Simulation summary

[HSE06 hybrid DFT] Co3 Fe2 Mn1 (space group Cmmm), (0 1 0) facet, t_film = 6.0 Å: theoretical Eg = 0.00 eV
[r2SCAN meta-GGA] zinc telluride (space group Pmmn): theoretical Eg = 1.73 eV; vs observed: ZnTe (F-43m): band gap 2.26 eV
[HSE06 hybrid DFT] NiAs-type niobium monosulfide: theoretical Eg = 0.00 eV
[HSE06 hybrid DFT] Bi2 Cs2 La2 Se1 (space group I4/mmm): theoretical Eg = 0.00 eV
[HSE06+D3] Bi1 Ga1 Sb2 Te6 (space group Cm), two-dimensional crystal, 2 ML: theoretical Eg = 0.81 eV
[GW (G₀W₀@r2SCAN)] RbInS2 (space group R-3m): theoretical Eg = 3.09 eV
[HSE12s] cesium hexachloroselenate (space group Fm3̄m), (1 1 0) facet, t_film = 7.3 Å: theoretical Eg = 3.78 eV
[HSE06 hybrid DFT] Ta2 Ti1 (space group I4/mmm), (1 1 0) facet, t_film = 11.6 Å: theoretical Eg = 0.00 eV
[DFT-LDA] NbIrIn (space group P-62m), (10-10) surface, 6.7 Å film: theoretical Eg = 0.00 eV
[MS-PBEl] I2 Na4 O1 (space group I4/mmm), (1 0 0) facet, t_film = 6.9 Å: theoretical Eg = 2.33 eV
[HSE06 hybrid DFT] BaSrSH2 (space group C2/m): theoretical Eg = 2.86 eV
[HSE06 hybrid DFT] Al2 Ga3 P5 (space group Imm2), (0 1 0) facet, t_film = 9.6 Å: theoretical Eg = 1.68 eV
[r2SCAN meta-GGA] BPSe4 (space group I-4), (100) surface, 11.2 Å film: theoretical Eg = 1.47 eV
[HSE06 hybrid DFT] Br2 Cs1 F1 Sn1 (space group P2₁/m), (0 1 0) facet, t_film = 8.7 Å (remark: doubtful: the cells may differ in a second way, such as a distortion that only some of them made, so their differences needn't come from the stated change): theoretical Eg = 4.03 eV
[DFT-LDA] Ag3 In1 (space group P6₃/mmc): theoretical Eg = 0.00 eV
[HSE06 hybrid DFT] Ag1 Ba1 Sb1 Se3 (space group P2₁/m), (0 1 0) facet, t_film = 10.6 Å: theoretical Eg = 1.51 eV
[HSE06 hybrid DFT] Ti4Co5Cu (space group P4/mmm), (110) surface, 8.4 Å film: theoretical Eg = 0.00 eV
[r2SCAN+SOC] Pd3 S2 (space group R32), (101̄1) facet, t_film = 17.5 Å: theoretical Eg = 0.00 eV
[HISS] Cl1 Mn1 O3 Sr2 (space group P4/nmm), (1 0 0) facet, t_film = 7.7 Å: theoretical Eg = 2.94 eV
[r2SCAN meta-GGA] Al3 As3 Ga3 P1 Sb2 (space group Cm), (0 1 0) facet, t_film = 6.1 Å: theoretical Eg = 0.60 eV
[HSE06 hybrid DFT] Ge1 Hf2 Mn3 (space group P6₃/mmc), (101̄0) facet, t_film = 8.5 Å: theoretical Eg = 0.00 eV
[r2SCAN0] Br1 Cl3 I4 Zr2 (space group P1): theoretical Eg = 4.17 eV
[HSE12s] Cr1 Mn1 O8 Sb2 (space group Cmmm), (1 0 0) facet, t_film = 9.6 Å (remark: not the ground state): theoretical Eg = 0.00 eV
[DFT-LDA] Pd2 Se3 (space group Cmcm), two-dimensional crystal, 1 layer thick: theoretical Eg = 0.35 eV
[HSE12] C4 Nb1 Ta2 V1 (space group R3̄m), (112̄0) facet, t_film = 7.7 Å: theoretical Eg = 0.00 eV
[r2SCAN+SOC] TiRh2Sn (space group I4/mmm), (100) surface, 4.1 Å film: theoretical Eg = 0.00 eV
[r2SCAN+SOC] Cu2 Hg1 Se1 Si1 Te3 (space group Cm) (remark: doubtful: the gap is so narrow that the bands may be crossed or inverted): theoretical Eg = 0.06 eV
[LAK] O9 Pb3 Sn1 Ti2 (space group Cm): theoretical Eg = 2.88 eV
[r2SCAN-L] Cu1 Ti1 Zr2, film, in (110) orientation,, roughly 11 angstroms thick: theoretical Eg = 0.00 eV
[r2SCAN meta-GGA] ScInN2 (space group Pmma): theoretical Eg = 1.22 eV
[PBEsol+DMFT] Co1 Ga1 Li1 Ta1 (space group F4̄3m): theoretical Eg = 1.00 eV
[r2SCAN+D3(BJ)-ATM] IrIn2O6 (space group Pnnm), (100) surface, 10.0 Å film: theoretical Eg = 0.00 eV